DFT results

Task: estimate the r2SCAN+D3(BJ) result for antimony trioxide (P2₁/m) (external pressure of 8 GPa).
Answer: atomic volume 14.5 A^3/atom
Experiment gives Sb2O3 (Fd-3m) at ambient pressure a volume of 17.10 Å³/atom (diffraction).

Q: What does PET-OMat-S (machine-learned potential) give for ZnGeAs2 (P-4m2)?
A: The atomic volume is 23.5 A^3/atom.
Experimentally, ZnGeAs2 (I-42d) has a volume of 22.40 Å³/atom (diffraction).

Task: estimate the r2SCAN+D3(BJ) result for Ba2SOCl2 (C2).
Answer: atomic volume 28.2 A^3/atom

Q: What does EAM (force field) give for TaPt₂Ni (I4/mmm) (under uniaxial strain of +3% in the [001] direction) (remark: doubtful: it relaxed to a cell whose proportions differ from the given one's by over 8%)?
A: The atomic volume is 14.6 A^3/atom.

Q: What does GGA-PBEsol give for VAu2 (Cmcm) (-1% biaxial strain in the (001) plane)?
A: The atomic volume is 15.8 A^3/atom.
Measurements on unstrained VAu2 (Cmcm) find a volume of 15.93 Å³/atom (diffraction).

Q: What does GGA-PBEsol give for Sr4ZnCdSi4O2S12 (P-4) (+3% uniaxial strain along [100])?
A: The atomic volume is 22.6 A^3/atom.

Task: estimate the AM05 result for MgCrRh₂ (P4/mmm).
Answer: atomic volume 13.9 A^3/atom

Q: What does GGA-PBEsol give for Ca₄Ag₃Ge (R-3m) (external pressure of 1.5 GPa)?
A: The atomic volume is 23.0 A^3/atom.

Q: What does r2SCAN+D3(BJ) give for VHfSe3Te (Pm)?
A: The atomic volume is 24.2 A^3/atom.

Task: estimate the r²SCAN result for MnZnS2 (P3m1) (no spin).
Answer: atomic volume 17.5 A^3/atom

Task: estimate the r²SCAN result for TaV₃Co₄Ge₄ (Pm).
Answer: atomic volume 12.9 A^3/atom

Q: What does CHGNet 0.3.0 (machine-learned potential) give for Ti₅CrMn₆ (Immm)?
A: The atomic volume is 12.9 A^3/atom.

Task: estimate the GGA-PBEsol result for Be₂Si₂P₃As (C2).
Answer: atomic volume 17.1 A^3/atom

Q: What does PET-OMat-S (machine-learned potential) give for MgMnPd₆ (I4mm)?
A: The atomic volume is 15.4 A^3/atom.

Task: estimate the r²SCAN result for In2Se (Pnnm) (at 2 GPa).
Answer: atomic volume 26.9 A^3/atom

Q: What does GGA-PBEsol give for PtCu (Pm-3m)?
A: The atomic volume is 13.2 A^3/atom.

Task: estimate the r2SCAN+rVV10 result for InAl3STe5 (Cm).
Answer: atomic volume 30.1 A^3/atom

Task: estimate the SevenNet-0 (machine-learned potential) result for KNaTa₂O₆ (Amm2) ((100) biaxial strain, ε = +1.5%).
Answer: atomic volume 13.2 A^3/atom

Q: What does SevenNet-l3i5 (machine-learned potential) give for NbWRu₂Rh₂ (Imm2)?
A: The atomic volume is 15.5 A^3/atom.

Q: What does PET-OMat-S (machine-learned potential) give for Ta5Nb3N6 (C2/m)?
A: The atomic volume is 12.1 A^3/atom.

Task: estimate the SevenNet-l3i5 (machine-learned potential) result for LaAu6Si2 (P4/mmm).
Answer: atomic volume 19.4 A^3/atom

Task: estimate the HSE result for YGe₂ (I4₁/amd) ((001) biaxial strain, ε = +1%).
Answer: atomic volume 21.9 A^3/atom

Q: What does SCAN+rVV10 give for YMnCuP2 (I-4m2) (remark: not the ground state; doubtful: it relaxed to a cell whose proportions differ from the given one's by over 8%)?
A: The atomic volume is 15.6 A^3/atom.

Q: What does MACE-MPA-0 (machine-learned potential) give for TiW (P4/mmm)?
A: The atomic volume is 15.9 A^3/atom.

Q: What does PET-OMat-S (machine-learned potential) give for TiNb4 (C2/m)?
A: The atomic volume is 18.1 A^3/atom.

Task: estimate the OFR2 result for Zr₂S (P6₃/mmc) (external pressure of 10 GPa).
Answer: atomic volume 18.7 A^3/atom

Q: What does PET-MAD-S 1.6 (machine-learned potential) give for Mg₂Hg₂SSe₃ (R3m)?
A: The atomic volume is 27.1 A^3/atom.

Q: What does rVV10 give for VW₃Se₇Te (P3m1)?
A: The atomic volume is 21.9 A^3/atom.

Task: estimate the r2SCAN+D4 result for C₆H₅BrN₂ (P-1) (external pressure of 1 GPa).
Answer: atomic volume 11.3 A^3/atom

Q: What does PET-OMat-S (machine-learned potential) give for BAlPSb (I2₁2₁2₁)?
A: The atomic volume is 19.5 A^3/atom.

Task: estimate the r²SCAN result for GeSiC₃ (Imm2).
Answer: atomic volume 10.0 A^3/atom

Task: estimate the PET-MAD-S 1.6 (machine-learned potential) result for CdHgZn₂S₄ (I-42m) (under uniaxial strain of -1% in the [001] direction).
Answer: atomic volume 22.4 A^3/atom